Computed values

- CdMnSiO5 in C2/c: DFT (r2SCAN) net magnetic moment μ 0.00 μB per atom
- GeSi7 in R-3m, (10-11) surface: DFT (r2SCAN) (remark: may be polar) γ_surf 1.61 J m⁻²
- ScW2AlB4 in P63/mmc: DFT (r2SCAN) E_f -0.52 eV atom⁻¹
- CaNi4O8 in P63/mmc: r2SCAN+U+rVV10 G 59 GPa, Young's modulus of elasticity 150 GPa
- Mg2Sc2Zr6C3N7 in P-3m1: DFT (r2SCAN) net magnetic moment μ 0.00 μB per atom
- Ba4Na2O5 in P-3m1: r2SCAN+rVV10 ρ_calc 5.36 g/cm3, decomposition energy (negative if stable) 3 meV per atom, atomisation energy per atom 4.74 eV atom⁻¹
- Sc2Cu4Dy2Na2S9 in C2/m: DFT (r2SCAN) ρ_calc 4.53 g/cm3, decomposition energy (negative if stable) 5 meV per atom
- GeO2 in Pbcn: DFT (r2SCAN) atomic volume 9.2 Å³ per atom; vs experiment: GeO2 (P42/mnm): volume = 9.22 Å³/atom (diffraction)